AM05 run on alpha-Ti, under 3 GPa pressure finished: volume = 16.5 Å³ per atom [measured: Ti (P63/mmc) at ambient pressure: volume 17.66 Å³/atom (diffraction)]
PET-OMAD-S (machine-learned potential) run on ordered In₀.₇₅Al₀.₂₅Sb in P-43m finished: volume = 33.1 Å³ per atom
PET-OMAD-S (machine-learned potential) run on Ga₃N₂Sb in I-4m2 finished: volume = 16.2 Å³ per atom
rev-vdW-DF2 run on antiperovskite Sr3NSb in Pm-3m, at 2 GPa finished: volume = 27.1 Å³ per atom
PBE+D3 run on rock salt BaS in Fm-3m, +1% (001) biaxial strain finished: volume = 33.4 Å³ per atom [measured: unstrained BaS (Fm-3m): volume 32.58 Å³/atom (diffraction)]
PBEsol run on TiWGe in R3m finished: volume = 15.7 Å³ per atom
TPSS run on ordered Si₀.₅Sn₀.₅ in P-6m2, -1.6% (0001) biaxial strain finished: volume = 26.9 Å³ per atom
SevenNet-0 (machine-learned potential) run on NaN3 in R-3m, +3% uniaxial strain along [11-20] finished: volume = 15.4 Å³ per atom